Computed values

When VRuCoNi (space group Pmmm) is calculated with r2SCAN (remark: doubtful), the volume is 11.9 Å³ per atom. We ran CAM-B3LYP on C$_{5}$H$_{4}$N$_{2}$O$_{3}$S$_{2}$ (space group P$\bar{1}$, #2) (-3.6% equibiaxial strain in (001)) and found that its calculated smallest direct gap is 6.092 eV. When Sb4TeSe3Cl4 (space group P3m1) (-0.8% biaxial strain in the (0001) plane) is calculated with HSE06+D3, the mean electron mass is 0.25 electron masses. When W$_{5}$NbTa$_{2}$ (space group Amm2, #38) is calculated with r2SCAN, the density of states within about 0.4 eV of the Fermi level is 0.525 states/eV per atom and the energy relative to the I4/mmm order is 3.676 meV/atom. We ran AM05 on Ti4CoCu (space group P4/mmm) (+1% biaxial strain in the (110) plane) and found that its calculated band gap is 0.00 eV. We ran TM on Fe5MnNi6 (space group Immm) and found that its density of states within about 0.4 eV of the Fermi level is 0.829 states/eV per atom, its spin polarisation near the Fermi level is -13.52 % and its largest spin moment on one atom is 2.882 μB. We ran LDA on Na$_{3}$BrI$_{2}$ (space group Cm, #8) (P1 configuration) (remark: doubtful: it includes the strain energy of another functional's geometry) and found that its energy of formation is -1.51 eV per atom. We ran MACE-MPA-0 (machine-learned potential) on RuAgKCl$_{6}$ (space group P312, #149) and found that its lowest optical phonon at the zone centre (negative if imaginary) is 31.08 cm⁻¹. When Pd$_{2}$FeTi (space group I4/mmm, #139) is calculated with PBEsol+DMFT, the largest lasting moment of a d shell in the paramagnet is 2.379 μB and the largest instantaneous moment of a d shell is 2.629 μB. We ran PBEsol+DMFT on Co$_{6}$NiGe (space group P$\bar{6}$m2, #187) (+1.5% equibiaxial strain in (0001)) and found that its largest lasting moment of a d shell in the paramagnet is 0.712 μB, its largest instantaneous moment of a d shell is 1.575 μB and its mass enhancement of the quasiparticles is 2.128. We ran PBEsol+DMFT on Cu$_{5}$NiMn$_{4}$ (space group P3m1, #156) (remark: not the ground state) and found that its largest lasting moment of a d shell in the paramagnet is 2.708 μB and its largest instantaneous moment of a d shell is 3.109 μB. When Au$_{2}$Cu$_{2}$Ni$_{5}$ (space group Immm, #71) ((001) biaxial strain, ε$_{∥}$ = +2%, ε$_{⊥}$ = 0) is calculated with PBEsol, the net moment is 0.20 μB per atom. When BiTe (space group Fm$\bar{3}$m, #225) (-0.75% equibiaxial strain in (001)) is calculated with GFN1-xTB (tight binding), the energy relative to the unstrained cell is 2.358 meV/atom and the mean in-plane stress, positive in tension is -1.624 GPa. We ran LDA on Rb2PbSn2Se4 (space group C2/m) (remark: doubtful: it includes the strain energy of another functional's geometry) and found that its energy of formation is -0.70 eV per atom. We ran EAM (force field) on Ni$_{7}$PtCoFe$_{3}$ (space group Pmmm, #47) (+0.5% equibiaxial strain in (001)) and found that its volume is 11.3 Å³ per atom. When Al$_{6}$As$_{3}$Sb$_{2}$Bi (space group C2/m, #12) is calculated with PBEsol, the density of states within about 0.4 eV of the Fermi level is 0.386 states/eV per atom. We ran PBEsol on RuLa$_{3}$Si (space group Pm$\bar{3}$m, #221) and found that its density of states within about 0.2 eV of the Fermi level is 0.556 states/eV per atom, its shear modulus (Hill average) is 26.83 GPa, its Young's modulus (Hill average) is 70.20 GPa, its elastic constant C11 is 111.8 GPa, its elastic constant C12 is 35.69 GPa and its elastic constant C44 is 21.17 GPa. We ran HSE06 on Zn$_{4}$ScHf (space group P6$_{3}$mc, #186) and found that its energy of formation is -0.24 eV per atom. When NiLa$_{2}$Sb (space group Pnma, #62) (+1% [001] uniaxial strain) is calculated with HSEsol, the density of states within about 0.4 eV of the Fermi level is 0.602 states/eV per atom, the energy relative to the unstrained cell is 0.428 meV/atom and the uniaxial stress, positive in tension is 0.494 GPa. When Cu$_{3}$Mo$_{4}$YO$_{12}$ (space group Im$\bar{3}$, #204) is calculated with PBEsol, the energy of formation is -1.73 eV per atom. We ran r2SCAN on AlLu$_{4}$Mg$_{3}$ (space group P4/mmm, #123) and found that its bulk modulus is 53 GPa. We ran r2SCAN on In$_{4}$Ga$_{4}$P$_{5}$As$_{3}$ (space group Pmm2, #25) and found that its density is 4.875 g/cm³, its mean distance to the nearest neighbour is 2.445 Å, its lattice constant a is 4.051 Å, its lattice constant b is 8.117 Å, its lattice constant c is 11.58 Å and its mean distance from the In site to its 4 nearest neighbours is 2.563 Å. When MgSrBaH$_{6}$ (space group P3m1, #156) is calculated with HSEsol, the volume is 12.7 Å³ per atom. We ran TM on UGe$_{3}$ (space group Pm$\bar{3}$m, #221) and found that its volume is 17.6 Å³ per atom. Experimentally, it has a volume of 18.60 Å³/atom (diffraction).